Computed values

| Crystal | Symmetry | System | experiment | Method | Calculated VBM–CBM gap [eV] |
|---|---|---|---|---|---|
| ordered MgSn0.5Si0.5O3 | R3 | - | - | PBE0@PBE | 5.83 |
| w-BN | - | uniaxially strained by +1.5% along [0001], zero transverse strain | unstrained BN (hexagonal (α-BN), P63/mmc): band gap = 6.0 eV (approximate) | PW91 | 5.21 |
| ordered Sc0.25Ga0.25Al0.5N | P4mm | -3% [100] uniaxial strain | - | r2SCAN meta-GGA | 1.04 |
| K2NbBiO6 | Fm-3m | - | - | HSE06@PBE | 2.17 |
| PbSnZr2O6 | P4/mmm | - | - | WC | 1.97 |
| Ti3HfCN3 | R3m | +1.5% biaxial strain in the (0001) plane | - | DFT (PBEsol) | 0.00 |
| cubic Sc2O3 | Ia-3 | - | band gap = 6.0 eV (cubic) | DFT (PBEsol) | 3.87 |
| LaYAl2O6 | R32 | -1.5% (0001) biaxial strain | - | GW (G₀W₀@PBE) | 6.70 |
| Pb3HfSn2O9 | Cmmm | - | - | r2SCAN meta-GGA | 3.20 |
| CoNi4Si10 | R-3m | uniaxially strained by +1.5% along [0001], zero transverse strain | - | DFT (PBE) | 0.00 |
| alpha-Si3N4 | - | - | optical gap = 5.6 eV (powder, diffuse reflectance edge) | DFT (PBE) | 4.67 |
| MoO3 | - | 2D sheet, +3% in-plane biaxial strain | - | PBE0@PBE | 4.39 |
| Ga2PC2 | I4/mmm | - | - | DFT (PBEsol) | 0.00 |
| LuGdIn2 | Fm-3m | - | - | DFT (PBE) | 0.00 |
| CaCdCl4 | - | 2D sheet, uniaxially strained in-plane by +3%, normal to a shortest lattice vector, remaining dimensions unchanged | - | HSE06 hybrid DFT | 5.41 |
| MgCu4S4Se | R3m | - | - | PW91 | 0.00 |
| cubic spinel ZnIn2O4 | - | uniaxially strained by +2% along [110], zero transverse strain | - | DFT-LDA | 1.06 |
| Ba2SnTiO6 | Fm-3m | - | - | HSE06 hybrid DFT | 4.23 |
| ordered Hf0.25Ti0.75O2 | C2/m | -1% (100) biaxial strain | - | DFT (PBEsol) | 1.96 |
| InAlO3 | R3 | - | - | HSE06@PBE | 3.78 |
| rhombohedral BaTiO3 | - | -3.6% [1-100] uniaxial strain | unstrained BaTiO3 (tetragonal, P4mm): band gap = 3.26 eV (298 K) | GW (G₀W₀@PBE) | 4.12 |
| BiF5 | I4/m | - | - | r2SCAN+rVV10 | 2.35 |
| Ca2SnO4 | P21/c | - | Ca2SnO4 (Pbam): band gap = 5.05 eV | DFT (PBEsol) | 2.53 |
| OsAl2 | Immm | - | - | r2SCAN meta-GGA | 0.00 |
| quartz-type GaAsO4 | - | - | - | HSE06@PBE | 5.14 |
| ordered GeS0.5Se0.25Te0.25 | Pm | - | - | HSE06 hybrid DFT | 1.06 |
| ordered K1.5Na0.5TeO3 | P-3 | - | - | r2SCAN+D4 | 3.93 |
| SiC | P63mc | +0.8% (0001) biaxial strain | unstrained SiC (4H, P63mc): band gap = 3.23 eV (300 K) | HSE06@PBE | 2.90 |
| sphalerite ZnSe | - | +3.6% (001) biaxial strain | ZnSe (F-43m): band gap = 2.7 eV (p-type) | GW (G₀W₀@PBEsol) | 1.98 |
| ordered InP0.8As0.2 | Imm2 | - | - | PBE0@PBE | 1.40 |
| β-Zn2V2O7 | C2/m | +3% biaxial strain in the (010) plane | - | GW (G₀W₀@PBE) | 3.76 |
| hexagonal CdTe | - | - | CdTe (P63mc): band gap = 1.47 eV (film, UV-Vis absorption) | HSE06 hybrid DFT | 1.30 |